DFT results

monoclinic Zr3Ti6CN2 (space group C2/m), biaxially strained by +2.4% in the (001) plane
functional: HSE06
atomic volume: 16 Å³/atom

cubic Ca3SiO (space group Pm-3m)
functional: LDA
atomic volume: 19 Å³/atom
observed: Ca3SiO (Pnma): volume 20.98 Å³/atom (diffraction)

LaSc2InN4 (space group Pmmm)
functional: PET-OMat-S (machine-learned potential)
min. optical phonon freq. at Γ (imag. as negative): -228.2 cm⁻¹

BaTiNiAs2 (space group I-4m2)
functional: HSE06
calculated band gap: 0.4 eV

trigonal CsK2Br3 (space group P-3m1)
functional: PBEsol
Debye temperature derived from elastic moduli: 145.9 K

tetragonal InAl2GaSb4 (space group I-4)
functional: r2SCAN
atomic volume: 31 Å³/atom

orthorhombic Sr2Cu2Ga (space group Immm)
functional: PBEsol
atomic volume: 23 Å³/atom

tetragonal Hf4AgCu (space group P4/mmm)
functional: PBEsol
atomic volume: 19 Å³/atom

tetragonal In2Al3PAs4 (space group I-4m2), [001], [100] shear strain component = +1.2%
functional: r2SCAN
min. optical phonon freq. at Γ (imag. as negative): 50.76 cm⁻¹
mean electronic dielectric constant ε∞: 9.269
directionally averaged long-wavelength refractive index: 3.045

In2Ga2STe3 (space group P3m1)
functional: TASK
mh* (harmonic average over directions): 0.345 m0

rhombohedral GePb8C (space group R3m)
functional: vdW-DF3-opt2
density of states N(E) averaged over approximately EF ± 0.2 eV: 0.437 states/eV per atom

orthorhombic TiFe2Co2Au (space group Imm2)
functional: CHGNet 0.3.0 (machine-learned potential)
atomic volume: 13 Å³/atom

monoclinic W3Ni2 (space group C2/m)
functional: EAM (force field)
arithmetic mean of the Voigt and Reuss shear moduli: 91.51 GPa
E_VRH: 236.5 GPa
Poisson's ratio (Voigt–Reuss–Hill average): 0.292
longitudinal wave speed cL in a polycrystal: 4.508 km/s
vt (polycrystal): 2.443 km/s
Debye temperature derived from elastic moduli: 332.9 K

trigonal HfZrSe3Te (space group P3m1), under biaxial strain of +2% in the (0001) plane, other dimensions fixed
functional: r2SCAN+rVV10
remark: without LO-TO splitting
highest-frequency Γ mode without LO–TO splitting: 242 cm⁻¹

YTiC (space group P4/nmm)
functional: MACE-MPA-0 (machine-learned potential)
bulk modulus: 83 GPa

InO (space group I4/mmm)
functional: r2SCAN
min. optical phonon freq. at Γ (imag. as negative): 136.2 cm⁻¹
directionally averaged lattice thermal conductivity κL at 300 K: 24.20 W/m·K
in-plane (⊥ c) lattice thermal conductivity at 300 K: 26.05 W/m·K
phonon thermal conductivity along the c-axis at 300 K: 20.51 W/m·K
average κL at 300 K (isotopically pure): 24.24 W/m·K

HfZr3Se6Te2 (space group P3m1)
functional: rVV10
calculated band gap: 0.0 eV

monoclinic Cu2CdSnSeTe3 (space group Cm), ε_[010] = -1.5%, uniaxial
functional: PBEsol
min. optical phonon freq. at Γ (imag. as negative): 42.02 cm⁻¹

trigonal TiWSeTe3 (space group P3m1)
functional: r2SCAN
remark: doubtful: it includes the strain energy of another functional's geometry
ΔEf: -0.5 eV per atom

tetragonal YMoGe (space group P4/nmm)
functional: r2SCAN+rVV10
density of states N(E) averaged over approximately EF ± 0.2 eV: 0.572 states/eV per atom
spin polarization near EF: -47.97 %
maximum spin magnetic moment on a single atom: 0.170 μB

monoclinic Sc2TiPd3 (space group P2/m)
functional: r2SCAN
atomic volume: 17 Å³/atom

1T-tin diselenide (space group P-3m1)
functional: LDA
ΔEf: -0.3 eV per atom
observed: formation enthalpy -121.34 kJ/mol, or -0.41919 eV/atom

monoclinic RaSnCl5F (space group Cm)
functional: r2SCAN
mean nearest-neighbour distance of F: 1.997 Å
mean nearest-neighbour distance of Cl: 2.445 Å

rhombohedral RbCO3 (space group R-3c)
functional: HSE06
remark: without LO-TO splitting
highest-frequency Γ mode without LO–TO splitting: 1460 cm⁻¹

monoclinic silver bismuthate (space group C2/m)
functional: HSE06
atomic volume: 16 Å³/atom
observed: AgBiO3 (R-3): volume 14.81 Å³/atom (diffraction)

orthorhombic In3Ga2AsBi4 (space group Imm2)
functional: PET-MAD-S 1.6 (machine-learned potential)
remark: without LO-TO splitting
highest-frequency Γ mode without LO–TO splitting: 195 cm⁻¹

cubic Mn4Ni4BiSb3 (space group P-43m)
functional: r2SCAN
bulk modulus: 105 GPa

monoclinic Hg2Zn4TeSSe4 (space group C2), [100], [010] shear strain component = +3.6%
functional: DD-r2SCANH
calculated minimum direct band gap: 1.395 eV

Cu3PTe4 (space group P-43m)
functional: HSE06
density of states N(E) averaged over approximately EF ± 0.2 eV: 0.198 states/eV per atom

tetragonal Sc6Zn2Al3In (space group I4mm)
functional: PBEsol
longitudinal wave speed cL in a polycrystal: 5.733 km/s
vt (polycrystal): 3.252 km/s
Debye temperature derived from elastic moduli: 403.4 K

trigonal W2TiSiC4 (space group P3m1), biaxially strained by +1% in the (0001) plane
functional: PET-MAD-S 1.6 (machine-learned potential)
E(ε) − E(0): 1.725 meV atom⁻¹
mean in-plane stress σ∥ (positive = tensile): 2.199 GPa

trigonal GePb5C2 (space group P3m1)
functional: MACE-MPA-0 (machine-learned potential)
remark: without LO-TO splitting
highest-frequency Γ mode without LO–TO splitting: 565 cm⁻¹